Simulation summary

| Crystal | Space group | System | lab value | Method | Remark | Result |
|---|---|---|---|---|---|---|
| Rb2KAsF6 | Fm-3m | - | - | PBEsol+D3(BJ) | doubtful: it includes the strain energy of another functional's geometry | formation energy -2.58 eV/atom |
| CoNiSi2 | Pmm2 | - | - | PBEsol | - | lattice constant a 2.853 Å; lattice constant b 3.304 Å; lattice constant c 4.704 Å; density 6.508 g/cm³; mean distance to the nearest neighbour 2.337 Å; shortest distance between two atoms 2.336 Å |
| tantalum tetratelluride (TaTe4) | P4/mcc | - | TaTe4 (P4cc): volume = 28.89 Å³/atom (diffraction) | LDA | - | volume 28.1 Å³/atom |
| hafnium titanate (HfTiO4) | P-42_1m | (100) slab, 4.8 Å thin film | - | PET-OMat-S (machine-learned potential) | - | surface energy 0.82 J/m2 |